Calculated properties

When H-type lanthanum pyrosilicate (P-1) is calculated with hybrid DFT (HSE06), the calculated band gap is 6.87 eV.
When B1 neptunium monosulfide is calculated with DFT-PBEsol (remark: without LO-TO splitting), the top optical phonon is 307 cm⁻¹.
We ran SevenNet-0 (machine-learned potential) on MgBeZn4Se6 (P3m1) and found that its elastic constant C44 is 20.21 GPa, its Poisson's ratio (Hill average) is 0.328, its longitudinal speed of sound in a polycrystal is 4.406 km/s, its transverse speed of sound in a polycrystal is 2.230 km/s and its elastic Debye temperature is 261.2 K.
We ran DFT (r2SCAN) on CuHg2InS4 (Pmn2_1) and found that its calculated band gap is 0.00 eV.
When C4H12F4O2S2Sn2 (P-1) is calculated with CHGNet 0.3.0+D3(BJ) (machine-learned potential), the volume is 11.1 Å³ per atom. When it is measured, the volume is 11.90 Å³/atom (100 K, diffraction).
We ran rMS-RPBEl on Nb3Pd2 (I4/mmm) and found that its volume is 16.4 Å³ per atom.
When LaYMn4Si4 (P4/mmm) is calculated with DFT-PBE, the energy of formation is -0.58 eV per atom.
We ran DFT-PBEsol on TiO2 (P63/mmc) and found that its static permittivity is 7.0. As measured, TiO2 (phase not stated) has a static permittivity of 85 (ceramic, 298 K).
When Mg2La2Sb2P (I4/mmm) is calculated with DFT-PBEsol, the elastic constant C33 is 120.1 GPa, the elastic constant C44 is 23.60 GPa, the Poisson's ratio (Hill average) is 0.243, the longitudinal speed of sound in a polycrystal is 4.459 km/s, the transverse speed of sound in a polycrystal is 2.599 km/s and the elastic Debye temperature is 285.8 K.
We ran DFT (r2SCAN) on NaIn2TiCl6 (R-3) and found that its net moment is 0.10 μB per atom.
When Sb9Se4S2 (P-1) is calculated with BEEF-vdW, the density of states within about 0.4 eV of the Fermi level is 0.337 states/eV per atom.
When Hg2Cd2S3Te (P4mm) is calculated with TPSS, the energy of formation is -0.22 eV per atom.